RuSrO5 (Cc, No. 9) by r²SCAN -> computed min. direct gap 0.77 eV
Nb2Cu3N3S (Cmcm, No. 63) by r2SCAN+rVV10 -> enthalpy of formation -0.46 eV/atom
HfFe2CdAg4O8 (C2/m, No. 12) by r²SCAN -> volumetric mass density 7.30 g/cm³, formation energy ΔEcp relative to the most competing phases 57 meV atom⁻¹, energy of cohesion 4.58 eV/atom
Cr4B (P4/mcc, No. 124) by r²SCAN -> atomic volume 12.6 Å³ per atom
W3SiN6 (P-62m) by r²SCAN -> volumetric mass density 10.02 g/cm³, formation energy ΔEcp relative to the most competing phases 77 meV atom⁻¹, energy of cohesion 6.39 eV/atom, total DOS at the Fermi energy 0.09 per eV per atom
Zn2Ba3O5 (C2/m, No. 12) by r²SCAN -> computed band gap 2.08 eV
TiNF (P21/c, No. 14), without spin polarization by r²SCAN -> computed band gap 1.59 eV
ScAlTe3 (Cmc21), no spin by r2SCAN+rVV10 -> volumetric mass density 4.81 g/cm³, energy of cohesion 4.08 eV/atom
Nb2N3 (Fddd) by r²SCAN -> volumetric mass density 6.23 g/cm³, formation energy ΔEcp relative to the most competing phases 111 meV atom⁻¹, energy of cohesion 6.48 eV/atom, total DOS at the Fermi energy 0.30 per eV per atom
NiAl2O5 (C2/c, No. 15) by r2SCAN+U -> largest atom-resolved magnetic moment 1.68 Bohr magnetons, μ_0M_s 0.00 T, ferromagnetic stabilization energy relative to the lowest competing magnetic order -10 meV per magnetic atom
tetragonal Mn2B (I4/mcm), (310) surface by r²SCAN -> surface energy σ 2.57 J/m²
spinel Mn2MgO4 (I41/amd, No. 141) by r2SCAN+U -> volumetric mass density 4.30 g/cm³, formation energy ΔEcp relative to the most competing phases -5 meV atom⁻¹
MoV2Sr3Ge3 (Pmma, No. 51) by r²SCAN -> volumetric mass density 5.31 g/cm³, formation energy ΔEcp relative to the most competing phases 61 meV atom⁻¹, energy of cohesion 4.03 eV/atom, total DOS at the Fermi energy 0.52 per eV per atom
BaHfSnTe5 (I4/mmm) by r²SCAN -> enthalpy of formation -0.74 eV/atom
VYO4 (Pbcn, No. 60), without spin polarization by r²SCAN -> atomic volume 12.2 Å³ per atom; vs observed: VYO4 (I41/amd): volume 13.28 Å³/atom (diffraction)
FeLiTe2 (P-3m1, No. 164) by r²SCAN -> bulk modulus B 38 GPa